Calculations on ZnAl2HfN4 in I-42m with vdW-DF2 yield a formation energy from the elements of -1.47 eV atom⁻¹.

With PET-OMAD-S (machine-learned potential), we obtain for Sn2SeTe in Pmmn a formation energy from the elements of -0.36 eV atom⁻¹.

With WC, we obtain for RuZnCaSi2 in I-4m2 (remark: doubtful: it includes the strain energy of another functional's geometry) a formation energy from the elements of -0.46 eV atom⁻¹.

Calculations on AuNiRh4 in P4/mmm with DFT-PBEsol yield a formation energy from the elements of 0.10 eV atom⁻¹.

Calculations on Li4Pt2Ba in I4/mmm with DFT-HSE06 yield a formation energy from the elements of -0.38 eV atom⁻¹.

Calculations on V2ZrB6 in P6/mmm with MS2 (remark: doubtful: it includes the strain energy of another functional's geometry) yield a formation energy from the elements of -0.73 eV atom⁻¹.

Calculations on Heusler SnCo2Fe with RPA@PBEsol (remark: doubtful: it includes the strain energy of another functional's geometry) yield a formation energy from the elements of -0.08 eV atom⁻¹.

With optB86b-vdW, we obtain for MgPt7 in Fm-3m a formation energy from the elements of -0.34 eV atom⁻¹. In experiments on MgPt7 (Fm-3m), the formation enthalpy is -211.2 kJ/mol (powder, 298 K, solution calorimetry in liquid tin).

Calculations on Sn2SSe3 in C2/m with r²SCAN+D3(BJ) yield a formation energy from the elements of -0.48 eV atom⁻¹.

With OFR2, we obtain for BaCaAs2 in P-6m2 a formation energy from the elements of -1.19 eV atom⁻¹.

Calculations on germania (GeO2) in C2/m with DFT (LDA) (remark: doubtful: it includes the strain energy of another functional's geometry) yield a formation energy from the elements of -2.04 eV atom⁻¹. As measured, GeO2 (phase not stated) has a formation enthalpy of -580 kJ/mol, or -2 eV/atom (298 K).

Calculations on Pb5S3Te2 in C2/m with AM05 yield a formation energy from the elements of -0.42 eV atom⁻¹.

Calculations on NaAg3SnSe4 in P-43m with DFT-r2SCAN yield a formation energy from the elements of -0.32 eV atom⁻¹.

With vdW-DF2, we obtain for MgK2GeSe2S2 in C2 a formation energy from the elements of -1.20 eV atom⁻¹.

With PET-OMAD-S (machine-learned potential), we obtain for LuIn2Te2S2 in Cm a formation energy from the elements of -0.73 eV atom⁻¹.

Calculations on Cd2Mg2Te3S in Pm with DFT-r2SCAN yield a formation energy from the elements of -0.83 eV atom⁻¹.

Calculations on Cu3In2Ge in P6/mmm with DFT-r2SCAN yield a formation energy from the elements of 0.06 eV atom⁻¹.

Calculations on Al3CuLa3Si2 in P-62m with LAK yield a formation energy from the elements of -0.55 eV atom⁻¹.

Calculations on CaBaGe4S10 in P1 with SevenNet-l3i5 (machine-learned potential) yield a formation energy from the elements of -0.70 eV atom⁻¹.

Calculations on Cd3HgMn2Te6 in P3m1 with DFT-HSE06 (remark: not the ground state) yield a formation energy from the elements of -0.59 eV atom⁻¹.

Calculations on SnZrScN in P-3m1 with DFT-PBEsol yield a formation energy from the elements of -1.35 eV atom⁻¹.

Calculations on As2O2Se in I4/mmm with optB88-vdW yield a formation energy from the elements of -0.58 eV atom⁻¹.

With SOGGA, we obtain for PbMn4Ca2Ge3 in Amm2 a formation energy from the elements of -0.20 eV atom⁻¹.

Calculations on Zn4ScEu in Pmmm with DFT-HSE06 yield a formation energy from the elements of -0.25 eV atom⁻¹.

Calculations on Be3Hg2S3Te2 in R3m with MACE-MPA-0 (machine-learned potential) yield a formation energy from the elements of -0.34 eV atom⁻¹.

Calculations on AlGa2NP2 in I-4m2 with DFT-PBEsol yield a formation energy from the elements of -0.34 eV atom⁻¹.

Calculations on Al4Te3SeAt4 in P1 with r²SCAN+D4 (remark: doubtful: it includes the strain energy of another functional's geometry) yield a formation energy from the elements of -0.72 eV atom⁻¹.

Calculations on Mo3TiC2Sn2 in P3m1 with TM yield a formation energy from the elements of -0.33 eV atom⁻¹.

With DFT-r2SCAN, we obtain for Ir3Re in P63/mmc a formation energy from the elements of -0.14 eV atom⁻¹.

Calculations on Ga2Al2PAsSb2 in Amm2 with SevenNet-0 (machine-learned potential) yield a formation energy from the elements of -0.29 eV atom⁻¹.

With DFT-r2SCAN, we obtain for Mo3As2P in R32 a formation energy from the elements of -0.40 eV atom⁻¹.

Calculations on SnAu2Ti in P4/mmm with DFT-r2SCAN yield a formation energy from the elements of -0.25 eV atom⁻¹.